Simulation summary

WRuO4 (Cmmm)
functional: DFT (PBEsol)
lowest zone-centre optic mode frequency (negative when imaginary): 131.7 cm-1

NiP (Pbca), (010) surface, 6.9 Å film
functional: DFT (PBEsol)
work function: 5.2 eV

InTe (P63/mmc), sheet, 3 layers
functional: DFT-LDA
ionization potential: 5.0 eV

(11-20) GaAl3Sb4 surface (R3m), 11.0 Å slab
functional: PET-MAD-S 1.6+D3(BJ) (machine-learned potential)
specific surface energy: 0.8 J/m2

YScGa4N6 (Cm), Zn substituting for Ga (site 2 of 2), 25% Zn
functional: hybrid DFT (HSE06)
theoretical largest energy gap near the Fermi level: 2.773 eV
theoretical occupied-unoccupied gap: 0.367 eV
net spin magnetization integrated over the cell: 1 μB
highest spin moment of any atom: 0.383 μB

Hg2STe (P6_3mc), S_i^{×}, pure-element reservoirs, 32-atom supercell
functional: DFT-LDA
remark: doubtful: it includes the strain energy of another functional's geometry
formation energy: 1.5 eV

(10-10) wurtzite zinc oxide surface (P6_3mc), 8.5 Å slab
functional: PBE+D4
remark: doubtful: it includes the strain energy of another functional's geometry
specific surface energy: 1.1 J/m2

CdHgS2 (Pmn2_1)
functional: revTPSS
remark: doubtful: it includes the strain energy of another functional's geometry
formation energy: -0.3 eV/atom

(11-20) GaAlN2 surface (P3m1), 9.4 Å slab
functional: revPBE
electron affinity χ: 3.1 eV

YLuHf4Zr2 (Pmm2)
functional: DFT (PBEsol)
density of states within about 0.4 eV of the Fermi energy: 0.953 states/eV per atom
energy of mixing ΔE_mix (reference states: LuHf2Zr and YHf2Zr, both in space group P-6m2): 1.886 meV per atom

Nb3Co8Al (C2/m)
functional: DFT (r2SCAN)
density of states within about 0.4 eV of the Fermi energy: 0.620 states/eV per atom

(001) CoPdSi2 surface (P2_1), 4.6 Å slab
functional: DFT (PBEsol)
mean nearest-neighbour (NN) spacing: 2.326 Å
height difference between the highest and lowest nuclei in the film: 2.943 Å
shortest nearest-neighbor distance: 2.287 Å

(110) CsCl-type PdCu surface, 10.7 Å slab
functional: DFT-LDA
theoretical VBM–CBM gap: 0.0 eV
measured: bulk PdCu (Pm-3m): band gap = 0 eV (metallic, no gap)

In2AlAs2Sb (P3m1)
functional: PBE+D3(BJ)
G_Hill: 24.05 GPa
Young's modulus E in the Hill approximation: 62.64 GPa
second-order elastic constant C11: 87.77 GPa
second-order elastic constant C12: 37.47 GPa
second-order elastic constant C13: 30.44 GPa

(0001) α-alumina surface (R-3c), 4.4 Å slab
functional: DFT (PBE)
ionization potential: 5.5 eV

(110) Co2ZnGe surface (Fm-3m), 4.0 Å slab
functional: DFT-LDA
work function: 4.9 eV